Compound  Space group  Case  Theory  Remark  Result  observed
Ag2FeSnS4  Fmm2  -1% biaxial strain in the (001) plane  DFT (PBEsol)  -  largest atomic spin magnetic moment 3.027 Bohr magnetons; E(ε) − E(0) 0.858 meV/atom; mean in-plane stress σ∥ (positive = tensile) -0.601 GPa  -
Co5Pd4Ni  P3m1  uniaxially strained by -2% along [1-100]  DFT (PBEsol)  -  largest atomic spin magnetic moment 1.905 Bohr magnetons; longitudinal stress in uniaxial tension (+) or compression (−) -5.488 GPa  -
Ba2CoPO6  Fm-3m  AFM, alternating (001) planes  HSE12s  doubtful: the result may have an error that comes from the set-up or the analysis  largest atomic spin magnetic moment 3.118 Bohr magnetons  -
Ac2CrAlO6  P4/mmm  -  r²SCAN+SOC  not the ground state  largest atomic spin magnetic moment 2.752 Bohr magnetons; magnitude of the largest atomic orbital magnetic moment 0.021 Bohr magnetons  -
CrWN2  Cm  -2.25% isotropic strain within the (001) plane  hybrid DFT (HSE06)  -  largest atomic spin magnetic moment 3.090 Bohr magnetons  -
FeGe2F6  P-1  biaxially strained by -3% in the (001) plane, cell otherwise fixed  rev-vdW-DF2  -  largest atomic spin magnetic moment 3.642 Bohr magnetons; E(ε) − E(0) 7.138 meV/atom; mean in-plane stress σ∥ (positive = tensile) -1.785 GPa  -
W3FeS4  P-1  -  hybrid DFT (HSE06)  -  largest atomic spin magnetic moment 3.511 Bohr magnetons  -
Li2MnSiSe4  I-42m  -  DFT (r2SCAN)  -  largest atomic spin magnetic moment 4.406 Bohr magnetons  -
V5S8  C2/m  +1% biaxial strain in the (100) plane  DFT (r2SCAN)  -  largest atomic spin magnetic moment 1.971 Bohr magnetons; E(ε) − E(0) 1.719 meV/atom; mean in-plane stress σ∥ (positive = tensile) 1.638 GPa  unstrained V5S8 (C2/m): ordered moment 1.5 μB (for V, neutron diffraction)
TiAlSe3  Pnma  -  hybrid DFT (HSE06)  -  largest atomic spin magnetic moment 0.920 Bohr magnetons  -
Cr5Ir  P4/mmm  at p = 2 GPa  PBEsol+SOC  doubtful  largest atomic spin magnetic moment 0.346 Bohr magnetons  -
UO2Br  Cmcm  uniaxial ε_[100] = +2.4%, ε⊥ = 0  rVV10  -  largest atomic spin magnetic moment 0.887 Bohr magnetons; E(ε) − E(0) 12.22 meV/atom; longitudinal stress in uniaxial tension (+) or compression (−) 7.459 GPa  -
PbMn2F6  P-31m  AFM, alternating (0001) planes  LAK  -  largest atomic spin magnetic moment 4.602 Bohr magnetons  -
Ba4Hf3RuO12  P4/mmm  -  hybrid DFT (HSE06)  -  largest atomic spin magnetic moment 1.554 Bohr magnetons  -
CuGe2O5  P-1  -  BLYP+D3(BJ)  -  largest atomic spin magnetic moment 0.597 Bohr magnetons  -
CsMoBr6  R-3m  -  AM05  -  largest atomic spin magnetic moment 0.832 Bohr magnetons  -